DFT results

r²SCAN predicts that Fe₂GeB₂(131) surface [Cmmm, orthorhombic] has a work function φ of 4.8 eV. HSE gives lanthanum lutetium oxide [Pnma, orthorhombic] an E_f of -3.6 eV per atom. r²SCAN predicts that Zr₃Ru₂OsB₃(001) surface [Amm2, orthorhombic] has a surface energy γ of 2.9 J/m2. r²SCAN gives HoWO₄Br [P1̄, triclinic] a bulk modulus K of 75 GPa. r²SCAN gives Ti₃NbGaGe₇ [C2, monoclinic] a shear elastic modulus of 96 GPa and a Young modulus of 230 GPa. r²SCAN+rVV10 gives Mg₃AlSb₂P(100) surface [C222₁, orthorhombic] a valence band maximum below the vacuum level of 5.3 eV. r²SCAN+rVV10 predicts that CsScSe₂ [P6₃/mmc, hexagonal] has a mean atomic volume of 29 A^3/atom. When Lu2S3 (corundum, R-3c) is measured, the density is 6.26 g/cm³. rev-vdW-DF2 predicts that Lu2S3 [R-3m] has a volumetric mass density of 6.27 g/cm^3 and a ΔE vs. competing phases of 80 meV/atom. r²SCAN gives AcZr₂N₃ [P3̄m1, trigonal] a net magnetization of 0.0 μB/atom. r²SCAN predicts that the (001) surface of Hf8N [P2/m] has a surface energy γ of 1.9 J/m2. r²SCAN+rVV10 gives Be₆CdH₁₂(404̄1) surface [R3̄, rhombohedral] (against: Si) a VBM depth below vacuum (semi-local functional) of 5.14 eV and a semilocal EA of 2.31 eV. Experiment gives TaPd2 (Immm) a volume of 15.36 Å³/atom (diffraction). r²SCAN gives TaPd₂ [Cmcm, orthorhombic] a mean atomic volume of 16 A^3/atom.